Simulation summary

MgHg₅Te₆ [P3m1, No. 156], +1% [112̄0] uniaxial strain; hybrid DFT (HSE06); theoretical minimum vertical band gap: 0.218 eV
NbF₄ [I4/mmm, No. 139]; r2SCAN+rVV10 (remark: doubtful: two programs disagree under rVV10); cell parameter along the c axis: 7.796 Å; vs expt.: a = 4.081, c = 8.162 Å (powder X-ray diffraction)
AlAsSSe₃ [P1, No. 1], -0.8% [010] uniaxial strain; PET-MAD-S 1.6 (machine-learned potential); mean atomic volume: 26.8 Å³ per atom
Ni₄Au₅ [I4/mmm, No. 139]; SevenNet-0 (machine-learned potential) (remark: doubtful: it relaxed to a cell whose proportions differ from the given one's by over 8%); ΔEf: 0.11 eV atom⁻¹
Au₂CdSiSe₄ [I4̄2m, No. 121]; hybrid DFT (HSE06); average electron effective mass: 0.05 m₀
Ba₆MgPbO₂ [Fm3̄m, No. 225]; r2SCAN+rVV10; mean atomic volume: 33.3 Å³ per atom
Pt4Cu3Al [I4/mmm]; MACE-MPA-0 (machine-learned potential) (remark: without LO-TO splitting); highest phonon wavenumber at q = 0 (without LO–TO splitting): 278 cm^-1
BiSb3S3Te3 [Imm2], at 4 GPa; DFT (r2SCAN); mean atomic volume: 26.1 Å³ per atom